compound	space group	case	functional	remark	result	expt.
Rh/Rh(100) at 570 K and 0.05 ML/s	-	-	VASP (PBE)	-	energy barrier for adatom migration on a terrace 0.800 eV; activation barrier for downward interlayer transport 1.03 eV; log₁₀ of the nucleation density in islands/cm² 12.19; uncovered fraction of the seed surface after depositing 1 ML 29.7 %; atoms embedded in the seed layer by exchange 0.0 %	-
Heusler MgNi2Sn	-	-	DFT-r2SCAN	-	magnetization M 0.0 μB per atom	-
BP, doped with 10^19.05 cm⁻³ Be, grown at 1100 °C with anion share 0.2	-	-	VASP (PBEsol)	in holes, at the solubility limit	log10 of the doping limit in cm⁻³ 19.73	-
UAl2 (uranium dialuminide)	Fd-3m, no. 227	-	DFT-r2SCAN	-	ρ_calc 8.20 g/cc; energy above the convex hull of competing phases 9 meV/atom; cohesive energy of the solid 4.49 eV/atom; D(EF) 0.87 per eV per atom	density 8.1 g/cm³ (293 K)
Ge: the Ge(001) surface with 3 O and 2 H added, structure cf6257	-	-	our DFT code (PBEsol)	-	energy difference ΔE with respect to the starting configuration 0.17 eV	-
YF3	P63/m	-	an estimate of Ce³⁺'s light (PBEsol ΔSCF and a learned potential's force constants)	-	estimated Stokes shift for trivalent cerium 0.17 eV; estimated spectral width of each of the two luminescence bands of trivalent cerium at 300 K 165 meV	-
+2% strained Pt3Ru/Ir/Ru(0001) surface	-	-	RPBE	-	lowest ΔE for place exchange with the second layer -0.34 eV; ΔE(OH) − ΔE_scaling(OH) -0.23 eV	-
Föppl-structure lithium peroxide	-	-	DFT-r2SCAN	-	volume 8 Å³ per atom	volume 8.47 Å³/atom (diffraction)
Ge2 Li1 N3	Cmc21, no. 36	-	DFT-r2SCAN	-	ρ_calc 4.86 g/cc; energy above the convex hull of competing phases -133 meV/atom; cohesive energy of the solid 4.40 eV/atom	-
LaRh	Pm-3m	(211) surface	r2SCAN+rVV10	-	γ_surf 1.0 J/m²	-
Co1 Cu1 La1	P-6m2, no. 187	-	DFT-r2SCAN	-	ρ_calc 7.13 g/cc; energy above the convex hull of competing phases 154 meV/atom; cohesive energy of the solid 4.15 eV/atom; D(EF) 0.43 per eV per atom	-
Al4 H1 Ni5 Si6	P1, no. 1	no spin	DFT-r2SCAN	-	ρ_calc 4.61 g/cc; cohesive energy of the solid 4.68 eV/atom; D(EF) 0.184 per eV per atom	-